Computed values

ThSF2 [Pmmn] was studied in r2SCAN, where its harmonic average of the effective mass of holes over crystal directions equals 0.610 m_e, its Voigt–Reuss–Hill shear modulus equals 51.06 GPa, its VRH Young's modulus equals 134.9 GPa, its ν_VRH equals 0.321 and its polycrystalline longitudinal sound velocity equals 5.006 km s⁻¹. In4AgNi3 [Im-3m] (under +2.25% shear between [001] and [110]) was studied in PBEsol, where its electronic density of states near the Fermi level (within about 0.2 eV) equals 0.374 states/eV per atom, its elastic strain energy equals 1.188 meV per atom and its tangential stress equals 1.140 GPa. delafossite GaCuO2 (under +2.25% shear between [1-100] and [0001]) was studied in evGW0@PBEsol, where its calculated smallest valence-to-conduction band gap at the same k-point equals 3.379 eV. In the lab, unstrained GaCuO2 (Pna21) shows a band gap of 1.47 eV (powder, diffuse reflectance absorption edge). Pt6TiHg [P4/mmm] was studied in PBEsol, where its electronic density of states near the Fermi level (within about 0.2 eV) equals 0.746 states/eV per atom.